DFT results

crystal & space group & system & method & calculated electronic band gap [eV] & lab value \\
\hline
La$_{3}$B$_{2}$C$_{2}$As$_{2}$ & C2/m, no. 12 & - & DFT (PBEsol) & 0.00 & - \\
Bi$_{2}$Ge$_{2}$O$_{7}$ & Fd$\bar{3}$m, no. 227 & +2.4% uniaxial strain along [001] & DD-r2SCANH & 4.14 & - \\
CoAu$_{5}$ & P4/mmm, no. 123 & +1.5% biaxial strain in the (001) plane, other dimensions held & r2SCAN+rVV10 & 0.00 & - \\
Co$_{2}$P$_{2}$O$_{7}$ & C2/m, no. 12 & spins up-up-down & DFT (r2SCAN) & 0.00 & - \\
Cd2Be2SSe3 & P3m1 & - & hybrid DFT (HSE06) & 2.17 & - \\
Cd$_{3}$SbBr$_{3}$ & Pm, no. 6 & - & M06-HF & 6.00 & - \\
CoNi & R$\bar{3}$m, no. 166 & - & hybrid DFT (HSE06) & 0.00 & - \\
wurtzite-derived Mg$_{2}$PN$_{3}$ & - & +2.4% biaxial strain in the (100) plane & DFT (r2SCAN) & 4.08 & unstrained Mg2PN3 (Cmc21): band gap = 5.0 eV (powder, diffuse reflectance) \\